Simulation summary

According to LDA, TaAg$_{3}$ (space group Pm$\bar{3}$m, No. 221) has an electronic density of states near the Fermi level (within about 0.2 eV) of 1.888 states/eV per atom.
According to GGA-PBE, SnCd$_{2}$ZnO$_{4}$ (space group P3m1, No. 156) has an electronic density of states near the Fermi level (within about 0.2 eV) of 0.090 states/eV per atom.
According to AM05, B2 TaRu (space group Pm-3m) has an electronic density of states near the Fermi level (within about 0.2 eV) of 1.459 states/eV per atom and a Fermi velocity averaged over the Fermi surface of 3.367 10⁵ m/s.
At the GGA-PBEsol level, SrTaO$_{2}$Se (space group P4/mmm, No. 123) shows an electronic density of states near the Fermi level (within about 0.2 eV) of 0.309 states/eV per atom.
According to r²SCAN, L12 Ni$_{3}$Al has an electronic density of states near the Fermi level (within about 0.2 eV) of 0.578 states/eV per atom, a Fermi velocity averaged over the Fermi surface of 3.186 10⁵ m/s, a spin polarisation near the Fermi level of -62.43 % and a largest on-site spin moment of 0.325 μB. In the lab, Ni3Al (Pm-3m) shows an ordered moment of 0.075 μB (cubic Cu3Au type (L1_2), for Ni, magnetisation).
According to r²SCAN, CdMn$_{3}$Te$_{4}$ (space group P$\bar{3}$m1, No. 164) (remark: not the ground state) has an electronic density of states near the Fermi level (within about 0.2 eV) of 0.390 states/eV per atom, a spin polarisation near the Fermi level of 21.35 % and a largest on-site spin moment of 4.344 μB.
At the GGA-PBE level, TiVSi$_{4}$ (space group F222, No. 22) shows an electronic density of states near the Fermi level (within about 0.2 eV) of 0.338 states/eV per atom.
According to SCAN, rutile IrO$_{2}$ (-2% uniaxial strain along [001]) has an electronic density of states near the Fermi level (within about 0.2 eV) of 0.469 states/eV per atom, an E(ε) − E(0) of 6.892 meV atom⁻¹ and a tension-positive uniaxial stress of -10.46 GPa.
At the GGA-PBE level, PtNiAl$_{2}$ (space group Pmn2$_{1}$, No. 31) (-1% biaxial strain in the (100) plane) shows an electronic density of states near the Fermi level (within about 0.2 eV) of 0.346 states/eV per atom, an E(ε) − E(0) of 1.646 meV atom⁻¹ and a mean biaxial stress (tension positive) of -2.092 GPa.
According to rSCAN, Al$_{2}$Ru (space group Fm$\bar{3}$m, No. 225) has an electronic density of states near the Fermi level (within about 0.2 eV) of 0.395 states/eV per atom and a Fermi velocity averaged over the Fermi surface of 7.972 10⁵ m/s.
According to revTPSS, Ti$_{2}$NbCN$_{2}$ (space group P3m1, No. 156) has an electronic density of states near the Fermi level (within about 0.2 eV) of 0.373 states/eV per atom.
At the GGA-PBE level, a nanosheet of MoReS$_{4}$ (+1% biaxial strain in its plane) shows an electronic density of states near the Fermi level (within about 0.2 eV) of 0.588 states/eV per atom, an E(ε) − E(0) of 1.690 meV atom⁻¹ and a mean in-plane 2D stress (positive = tensile) of 0.809 N/m.
According to GGA-PBEsol, RbLaPb$_{2}$O$_{6}$ (space group P4/mmm, No. 123) (remark: doubtful) has an electronic density of states near the Fermi level (within about 0.2 eV) of 0.064 states/eV per atom.
According to rev-vdW-DF2, ZrTiGe$_{2}$Si$_{2}$ (space group F222, No. 22) has an electronic density of states near the Fermi level (within about 0.2 eV) of 0.359 states/eV per atom.
At the LDA level, PbHgTe$_{2}$ (space group R$\bar{3}$m, No. 166) (at 1 GPa) shows an electronic density of states near the Fermi level (within about 0.2 eV) of 0.350 states/eV per atom and a Fermi velocity averaged over the Fermi surface of 8.191 10⁵ m/s.
At the GGA-PBEsol level, Sc$_{3}$SnN (space group Pm$\bar{3}$m, No. 221) shows an electronic density of states near the Fermi level (within about 0.2 eV) of 0.575 states/eV per atom, a Voigt–Reuss–Hill shear modulus of 83.44 GPa, a Hill Young's modulus E$_{H}$ of 202.5 GPa, an elastic tensor component C$_{11}$ of 233.5 GPa, an elastic tensor component C$_{12}$ of 59.87 GPa and an elastic tensor component C$_{44}$ of 81.26 GPa.